Formula; Symmetry; experimental value; Functional; Result
BaSr2S3; Immm; -; GGA-PBEsol; calculated bandgap energy 1.6 eV
cubic perovskite SrSiO3; -; SrSiO3 (C2/c): volume = 14.87 Å³/atom (293 K, diffraction); GGA-PBEsol; atomic volume 10 Å³/atom